Calculated properties

With r²SCAN, we obtain for hexagonal K3Sb7O9S3 in #173 a shear modulus of 14 GPa and a Young's modulus of 35 GPa. With r²SCAN, we obtain for orthorhombic Nb6IrSi in #53 a shear modulus of 98 GPa and a Young's modulus of 254 GPa. With r²SCAN, we obtain for tetragonal Er2PdH6 in #139 a shear modulus of 34.5 GPa and a Young's modulus of 93.5 GPa. Calculations on rhombohedral FeBe4B in #160 with LDA yield a shear modulus of 143 GPa and a Young's modulus of 348 GPa. With r²SCAN, we obtain for monoclinic CuP2Se in #12 a shear modulus of 16 GPa and a Young's modulus of 42 GPa. With r²SCAN, we obtain for orthorhombic AlSiCN in #31 a shear modulus of 162 GPa and a Young's modulus of 391 GPa. Calculations on tetragonal Al4SnSb2Se in #121 with r²SCAN yield a shear modulus of 30 GPa and a Young's modulus of 77 GPa. Calculations on cubic GeTe with r²SCAN yield a shear modulus of 46 GPa and a Young's modulus of 106 GPa. In experiments on GeTe (R3m), the shear modulus is 20 GPa (resonant ultrasound spectroscopy at room temperature). In experiments on GeTe (rhombohedral, R3m), the Young's modulus is 58.5 GPa (ceramic, 300 K, derived from ultrasonic sound velocities). Calculations on cubic antiperovskite Ca3BiN with r²SCAN yield a shear modulus of 52 GPa and a Young's modulus of 120 GPa. With r²SCAN, we obtain for cubic Ra2PbTiO6 in #225 a shear modulus of 89 GPa and a Young's modulus of 221 GPa. Calculations on tetragonal BeSiN2 in #115 with r²SCAN yield a shear modulus of 194 GPa and a Young's modulus of 461 GPa. Calculations on orthorhombic GeO2 in #60 with r²SCAN yield a shear modulus of 153 GPa and a Young's modulus of 381 GPa. Experiment gives GeO2 (amorphous) a shear modulus of 18 GPa. Experiment gives GeO2 (amorphous, glass) a Young's modulus of 43.3 GPa. Calculations on tetragonal ZnBe2Se3 in #119 with r²SCAN+rVV10 yield a shear modulus of 45 GPa and a Young's modulus of 113 GPa. Calculations on TaW3 in Immm with r²SCAN yield a shear modulus of 131 GPa and a Young's modulus of 341 GPa. Calculations on orthorhombic Y3SbTe2 in #71 with r²SCAN+rVV10 yield a shear modulus of 34 GPa and a Young's modulus of 87 GPa. With r²SCAN, we obtain for trigonal LuCuZnAsP in #156 a shear modulus of 50 GPa and a Young's modulus of 128 GPa. With r²SCAN, we obtain for hexagonal V3SiC2 in #194 a shear modulus of 134 GPa and a Young's modulus of 338 GPa. Calculations on rhombohedral ZnGa4P4S in #160 with r²SCAN+rVV10 yield a shear modulus of 53 GPa and a Young's modulus of 132 GPa. With GGA-PBEsol, we obtain for tetragonal CdIn in #109 a shear modulus of 4 GPa and a Young's modulus of 11 GPa. With r²SCAN, we obtain for monoclinic Zn5Sn3VN9 in #4 a shear modulus of 69 GPa and a Young's modulus of 180 GPa. Calculations on hexagonal Sr2IrO4 in #189 with r²SCAN yield a shear modulus of 58 GPa and a Young's modulus of 153 GPa. With r²SCAN, we obtain for tetragonal ordered ZnSe0.25S0.75 in #121 a shear modulus of 34 GPa and a Young's modulus of 89 GPa. With r²SCAN+U, we obtain for Mg2CrTi2O8 in P21/c a shear modulus of 96 GPa and a Young's modulus of 245 GPa. Calculations on hexagonal Mo4BP3 in #194 with GGA-PBEsol yield a shear modulus of 130 GPa and a Young's modulus of 330 GPa.